Calculated properties

Crystal & Space group & Functional & Lattice thermal conductivity estimated with the Slack equation at 300 K [W m⁻¹ K⁻¹] & experiment \\
\hline
rutile GeO2 & P42/mnm, No. 136 & Slack's formula on r2SCAN's elastic constants & 44.2 & GeO2 (P42/mnm): thermal conductivity = 52.9 W/(m K) (film, 1100 nm, along c, 300 K, time-domain thermoreflectance) \\
β-KSiH3 & Pnma, No. 62 & Slack's formula on r2SCAN's elastic constants & 0.9 & - \\
RaPbF6 & R-3 & Slack's formula on r2SCAN's elastic constants & 2.2 & - \\
Cd2PI & I-42d, No. 122 & Slack's formula on r2SCAN's elastic constants & 0.7 & - \\